Simulation summary

We ran DFT (LDA) on Y2TeSeF2 [C2/m] (+1% biaxial strain in the (010) plane) and found that its calculated band gap is 0.66 eV.
When Cr2Mn [Cmcm, No. 63] (+1.6% biaxial strain in the (010) plane) is calculated with hybrid DFT (HSE06), the calculated band gap is 0.00 eV.
When Ni8AgAu [P2/m, No. 10] is calculated with hybrid DFT (HSE06) (remark: doubtful: the cell isn't fully relaxed), the calculated band gap is 0.00 eV.
When BaTa2S6 [P-31m, No. 162] is calculated with hybrid DFT (HSE06), the calculated band gap is 2.36 eV.
When Ti2AlN [R3m, No. 160] is calculated with PBEsol+SOC, the calculated band gap is 0.00 eV. In experiments on Ti2AlN (MAX phase, P63/mmc), the band gap is 0 eV (a metal, no gap).
When RuNO2F6 [Cmmm, No. 65] (at 6 GPa) is calculated with HSE06+D3(BJ), the calculated band gap is 3.48 eV.
When NiAu3 [P4/mmm, No. 123] (-1.5% biaxial strain in the (001) plane) is calculated with hybrid DFT (HSE06), the calculated band gap is 0.00 eV.
When In3Al3As5Sb [Cm, No. 8] is calculated with DFT (LDA), the calculated band gap is 0.29 eV.
When delafossite AgAlO2 [R-3m, No. 166] (+0.8% biaxial strain in the (10-10) plane) is calculated with TM, the calculated band gap is 1.43 eV. Measurements on unstrained AgAlO2 (R-3m) find an optical gap of 3.6 eV (powder, diffuse reflectance).
We ran DFT (r2SCAN) on Cd2MgSTe2 [Imm2, No. 44] and found that its calculated band gap is 1.41 eV.
We ran hybrid DFT (HSE06) on HfV3S6 [R-3, No. 148] and found that its calculated band gap is 1.34 eV.
When FeGaSi [F-43m, No. 216] is calculated with HSEsol, the calculated band gap is 0.00 eV.